Formula  Symmetry  System  lab value  Functional  Volume [Å³/atom]
InB₆As₇  R3  -  -  WC  15.2
Ge₃P₄  P4̄3m  -  -  HSE06  20.2
Li₂AgAsI₆  R3̄  -  -  SevenNet-l3i5 (machine-learned potential)  32.5
CeY₃Rh₄P₄  C2  (001) plane strained biaxially by +1%  -  r2SCAN  18.8
Ba₂Pd₄AuBi₃  P4̄m2  -  -  r2SCAN+SOC  25.5
V₂GaS₄  I4₁/amd  -2% [110] uniaxial strain  -  r2SCAN  18.1
Li₂MoF₆ (lithium hexafluoromolybdate(IV))  P312  (0001) plane strained biaxially by -0.5%  unstrained Li2MoF6 (P42/mnm): volume 11.21 Å³/atom (diffraction)  OFR2  10.8
μ-Mo₆Co₇  -  +0.8% [0001] uniaxial strain  unstrained Mo6Co7 (R-3m): volume 12.90 Å³/atom (diffraction)  EAM (force field)  13.7